Calculated properties

| formula | space group | system | measured | method | volume per atom [A^3/atom] |
|---|---|---|---|---|---|
| ordered In0.5Al0.5Bi | #156 | - | - | r2SCAN meta-GGA | 35.5 |
| BaS | P63/mmc | - | BaS (Fm-3m): volume 32.58 Å³/atom (diffraction) | PBE+D3 | 32.9 |
| LaZn | #221 | - | volume 26.37 Å³/atom (diffraction) | DFT (PBEsol) | 25.1 |
| GaAl5N6 | #156 | - | - | PET-MAD-S 1.6 (machine-learned potential) | 10.6 |
| NiAgCuAl | #216 | - | - | PET-OMat-S (machine-learned potential) | 13.6 |
| Mg2HgIn2Si | #6 | - | - | DFT (PBEsol) | 21.9 |
| CSi5 | P3m1 | - | - | r2SCAN meta-GGA | 16.7 |
| SiC | P-6m2 | - | SiC (R3m): volume 10.33 Å³/atom (diffraction) | GFN1-xTB (tight binding) | 11.7 |
| ordered AlTa0.5Nb0.5O4 | #8 | [100] axis strained uniaxially by +1% | - | PET-MAD-S 1.6 (machine-learned potential) | 12.0 |
| TiSi4C5 | #160 | ε_biax = -1% in the (0001) plane | - | PET-MAD-S 1.6+D3(BJ) (machine-learned potential) | 10.6 |
| ordered Sn0.5Ge0.25Si0.25O2 | #35 | ε_biax = +2% in the (001) plane | - | AM05 | 10.9 |
| ordered Sn0.25Si0.75C | #215 | - | - | DFT (PBE) | 11.8 |